formula, space group, case, observed, theory, remark, result
Dy2Ni12As7, "P-6, hexagonal", -, -, PBE, -, volume 13.8 Å³ per atom
Mg3ScAg4, "Im-3m, cubic", -, -, PBE, -, volume 19.1 Å³ per atom
AuInZr2O6, "Pmm2, orthorhombic", -, -, SevenNet-0 (machine-learned potential), without LO-TO splitting, highest zone-center phonon frequency 541 cm⁻¹
TaWSSe3, "P3m1, trigonal", +1.5% isotropic strain within the (0001) plane, -, r²SCAN+rVV10, -, volume 21.3 Å³ per atom
FeNbO2S2, "Pm, monoclinic", P = 8 GPa, -, TPSS, -, density of states within about 0.2 eV of the Fermi level 0.149 states/eV per atom; spin polarisation near the Fermi level -97.58 %; largest spin moment on one atom 0.912 μB
Hf2ZrS3Se3, -, "freestanding sheet, +2% uniaxial strain along the shortest lattice vector, other dimensions fixed", -, HSE06@PBE, -, electron affinity 4.67 eV
Ru2PtNi, C2/m, on the lattice of Fe2PtNi, -, PBE, -, density of states within about 0.2 eV of the Fermi level 1.351 states/eV per atom; mean Fermi velocity 3.264 10⁵ m/s
ZnSiN2, R-3m, -, -, PBE, -, volume 8.8 Å³ per atom
3C-SiC, F-43m, -, volume = 10.35 Å³/atom (diffraction), PBEsol+D3(BJ), -, volume 10.2 Å³ per atom
YScTa2O8, P2, -0.75% uniaxial strain along [100], -, MACE-MPA-0 (machine-learned potential), -, volume 12.6 Å³ per atom
ZnNi2O4, "Imma, orthorhombic", -1.5% [100] uniaxial strain, -, PBEsol, -, net magnetic moment 0.12 μB per atom
SnGeSiS6, "Cc, monoclinic", -3% isotropic strain within the (001) plane, -, PBE, -, calculated smallest direct gap 1.780 eV
aluminum oxide (Al2O3), "R-3, rhombohedral", -, "Al2O3 (corundum (alpha), R-3c): optical gap = 8.8 eV (300 K, optical spectroscopy)", GW (G₀W₀@PBE), -, calculated smallest direct gap 8.342 eV
Rb3MnF6, I4/mmm, -, -, PBEsol, -, largest spin moment on one atom 3.585 μB
HfZrTiSiO8, "P2, monoclinic", "biaxially strained by +2% in the (100) plane, cell otherwise fixed", -, PBE, doubtful, mean electron effective mass 1.20 electron masses
WMo, R3, -, -, r²SCAN, -, density of states within about 0.2 eV of the Fermi level 0.423 states/eV per atom
Fe6CoPt, "Amm2, orthorhombic", -, -, PBEsol, -, volume 11.8 Å³ per atom
rhombohedral LAO, -, +0.8% isotropic strain within the (0001) plane, -, PBE, -, strain normal to the (0001) plane -0.355 %
H2HgSiO4, Pmc21, -, -, r²SCAN, -, hole mass (harmonic mean over directions) 1.615 m_e
CoZnTe2, "P-4m2, tetragonal", -, -, HSE06, -, calculated band gap 2.14 eV
TiIrO4, "Cmmm, orthorhombic", +1% [001] uniaxial strain, -, LDA, -, "density of states within about 0.2 eV of the Fermi level 0.352 states/eV per atom; energy relative to the unstrained cell 1.356 meV/atom; uniaxial stress, positive in tension 4.176 GPa"
LaY3Pt4Bi4, "Cm, monoclinic", -, -, PBEsol, -, shortest distance from La to its first shell of neighbours 2.943 Å; longest distance from La to its first shell of neighbours 2.962 Å
Pb2TiNbO6, P4/mmm, -, -, PBEsol, -, density of states within about 0.2 eV of the Fermi level 0.238 states/eV per atom
In5GaN6, "P31m, trigonal", +3% [1-100] uniaxial strain, -, GFN1-xTB (tight binding), -, volume 16.7 Å³ per atom